Computed values

Calculations on Tb4GaSbS9 (Aea2) with LAK yield an atomic volume of 23.1 A^3/atom. In experiments on it, the volume is 21.94 Å³/atom (293 K, diffraction).

Calculations on phenacite-type Li2MoO4 with vdW-DF-cx yield an atomic volume of 13.8 A^3/atom. Measurements on it find a volume of 13.49 Å³/atom (150 K, diffraction).

With B3LYP, we obtain for BiGdPd (F-43m) an atomic volume of 26.5 A^3/atom.

Calculations on C15 Co2Sc with optB88-vdW yield an atomic volume of 13.4 A^3/atom. Measurements on Co2Sc (Fd-3m) find a volume of 13.63 Å³/atom (diffraction).

With LDA, we obtain for full-Heusler Ni2HfSn (Fm-3m) an atomic volume of 14.4 A^3/atom. In the lab, Ni2HfSn (Fm-3m) shows a volume of 15.19 Å³/atom (diffraction).

With optB86b-vdW, we obtain for zvyagintsevite (PbPd3) an atomic volume of 16.9 A^3/atom. Experiment gives PbPd3 (Pm-3m) a volume of 16.16 Å³/atom (diffraction).

With r2SCAN+rVV10, we obtain for As2U (P4/nmm) an atomic volume of 21.6 A^3/atom. As measured, it has a volume of 21.15 Å³/atom (diffraction).

With PBEsol, we obtain for Bi12SiO20 (I23) an atomic volume of 15.5 A^3/atom. In the lab, it shows a volume of 15.63 Å³/atom (diffraction).

Calculations on Ba2EuSbO6 (Fm-3m) with PBE0 yield an atomic volume of 15.3 A^3/atom. In experiments on it, the volume is 15.29 Å³/atom (diffraction).

With rVV10, we obtain for Al6Ca4O16W (I-43m) an atomic volume of 15.5 A^3/atom. As measured, Al6Ca4O16W (I-43m) has a volume of 14.85 Å³/atom (diffraction).

Calculations on B3NO10Pb3 (Pnma) with B3LYP yield an atomic volume of 14.7 A^3/atom. In experiments on it, the volume is 13.46 Å³/atom (293 K, diffraction).

With PBE0, we obtain for Al2FeO4 (Fd-3m) an atomic volume of 9.6 A^3/atom. As measured, it has a volume of 9.69 Å³/atom (diffraction).

With optB86b-vdW, we obtain for CsYCdSe3 (Cmcm) an atomic volume of 31.0 A^3/atom. Measurements on it find a volume of 30.91 Å³/atom (153 K, diffraction).

Calculations on B8Cd12Ge17O58 (P-4) with RPBE yield an atomic volume of 11.9 A^3/atom. As measured, it has a volume of 11.02 Å³/atom (293 K, diffraction).

Calculations on Na2MnGe2Se6 (I4/mcm) with r2SCANh yield an atomic volume of 27.6 A^3/atom. When Na2MnGe2Se6 (I4/mcm) is measured, the volume is 26.19 Å³/atom (153 K, diffraction).

Calculations on BaF4Zn (Cmc2_1) with PBEsol yield an atomic volume of 14.8 A^3/atom. Experimentally, it has a volume of 14.93 Å³/atom (290 K, diffraction).

With BLYP, we obtain for InPS4 (I-4) an atomic volume of 28.8 A^3/atom. In the lab, it shows a volume of 23.87 Å³/atom (diffraction).

Calculations on CdMoO6Te (P-42_1m) with optB88-vdW yield an atomic volume of 14.3 A^3/atom. Measurements on CdMoO6Te (P-421m) find a volume of 14.07 Å³/atom (293 K, diffraction).

With PBEsol, we obtain for hexagonal InO3Tb (P6_3cm) an atomic volume of 14.0 A^3/atom. Measurements on InO3Tb (P63cm) find a volume of 14.14 Å³/atom (273 K, diffraction).

Calculations on beta-P4Ru with r2SCAN+D4 yield an atomic volume of 15.5 A^3/atom. In the lab, it shows a volume of 15.44 Å³/atom (diffraction).

With r2SCANh, we obtain for EuTiO3 (Pm-3m) an atomic volume of 11.8 A^3/atom. In the lab, it shows a volume of 11.91 Å³/atom (diffraction).

With r2SCAN+rVV10, we obtain for AuIn2 (Fm-3m) an atomic volume of 23.2 A^3/atom. In experiments on it, the volume is 22.91 Å³/atom (diffraction).

Calculations on elpasolite BiCl6Cs2Na with optB86b-vdW yield an atomic volume of 31.6 A^3/atom. Experimentally, it has a volume of 31.87 Å³/atom (298 K, diffraction).

With PET-OMATPES (a learned potential that was trained on r2SCAN), at its own relaxed structure and not DFT's, we obtain for HfPtSn (F-43m) an atomic volume of 21.3 A^3/atom. When it is measured, the volume is 20.94 Å³/atom (diffraction).

Calculations on L21 GaNi2V with BLYP yield an atomic volume of 12.8 A^3/atom. Experimentally, GaNi2V (Fm-3m) has a volume of 12.23 Å³/atom (diffraction).

With RPBE, we obtain for ilmenite FeO3Ti (R-3) an atomic volume of 10.9 A^3/atom. Measurements on it find a volume of 10.53 Å³/atom (diffraction).

Calculations on NaAlGe (P4/nmm) with PBE+D3 yield an atomic volume of 20.6 A^3/atom. In experiments on NaAlGe (P4/nmm), the volume is 21.46 Å³/atom (diffraction).

With B3LYP, we obtain for alpha-CV2 an atomic volume of 10.8 A^3/atom. In experiments on CV2 (Pbcn), the volume is 10.99 Å³/atom (diffraction).

With HSEsol, we obtain for K3S4Sb (Cmc2_1) an atomic volume of 28.6 A^3/atom. In the lab, it shows a volume of 29.12 Å³/atom (diffraction).

With optB86b-vdW, we obtain for monoclinic CdO3Si an atomic volume of 12.9 A^3/atom. In the lab, it shows a volume of 12.62 Å³/atom (293 K, diffraction).

With MACE-MPA-0 (a learned potential that was trained on PBE), at its own relaxed structure and not DFT's, we obtain for Co3V (P6_3/mmc) an atomic volume of 11.0 A^3/atom. Measurements on Co3V (P6/mmm) find a volume of 11.21 Å³/atom (diffraction).

With MS2, we obtain for Cr2MgO4 (Cmcm) an atomic volume of 9.3 A^3/atom. As measured, Cr2MgO4 (Fd-3m) has a volume of 10.32 Å³/atom (293 K, diffraction).